Simulation summary

## Si3GeSn2 (space group Imm2)
HSE06@PBE results
theoretical Eg^dir: 0.756 eV

## (11-20)-oriented AlGa2In2As5 surface (space group R3m, No. 160), slab thickness = 6.3 Å
r2SCAN meta-GGA results
theoretical Eg^dir: 0.913 eV

## LaYO3 (space group P3m1), (11-20) surface, 7.6 Å film
HSE06@PBE results
theoretical Eg^dir: 4.569 eV

## (001)-oriented GeSi2N4 surface (space group P2_1/m, No. 11), slab thickness = 13.6 Å
DFT (PBE) results
theoretical Eg^dir: 1.481 eV

## AlGa2P2As (space group P3m1, No. 156)
PBE+D3 results
theoretical Eg^dir: 1.643 eV

## Ga3AsN2 (space group Cmc21), (110) surface, 10.3 Å film
DFT (PBEsol) results
theoretical Eg^dir: 1.390 eV

## (010)-oriented LiSbSe2 surface (space group Cm, No. 8), slab thickness = 11.2 Å
HSE06@PBE results
theoretical Eg^dir: 0.467 eV

## (110)-oriented zinc blende boron phosphide surface (space group F-43m, No. 216), slab thickness = 11.3 Å
SCAN results
theoretical Eg^dir: 1.385 eV
experiment: BP (F-43m): smallest direct gap = 4.25 eV (film, photo- and electroreflectance)

## (11-20)-oriented ordered InP0.5As0.5 surface (space group P3m1, No. 156), slab thickness = 4.3 Å
HSE03 results
theoretical Eg^dir: 2.395 eV

## (001)-oriented NaCl-type potassium iodide surface, slab thickness = 14.4 Å
HSE06@PBE results
theoretical Eg^dir: 4.801 eV
experiment: bulk KI (Fm-3m): band gap = 6.17 eV

## Ba2SnO4, (001) film, about 13 Å thick, with Pb for the outermost Ba
HSE06 hybrid DFT results
theoretical Eg^dir: 3.992 eV

## (11-20)-oriented SnTlRbF6 surface (space group P3m1, No. 156), slab thickness = 6.2 Å
HSE06 hybrid DFT results
theoretical Eg^dir: 6.190 eV

## (11-20)-oriented ordered Mg0.5Cd0.5S surface (space group R3m, No. 160), slab thickness = 8.1 Å
DFT (PBEsol) results
theoretical Eg^dir: 2.391 eV

## BiSbTe3 (space group C2/m, No. 12), 2D sheet, 2 layers thick
HSE06 hybrid DFT results
theoretical Eg^dir: 0.768 eV

## BN (space group P-6m2)
non-SCC DFTB+LJ (tight binding) results
theoretical Eg^dir: 3.937 eV
experiment: BN (hexagonal (h-BN), P63/mmc): smallest direct gap = 6.4 eV (film, 300 K, photocurrent spectroscopy)

## rucklidgeite (PbBi2Te4) (space group R-3m)
HSE06 hybrid DFT results
theoretical Eg^dir: 0.973 eV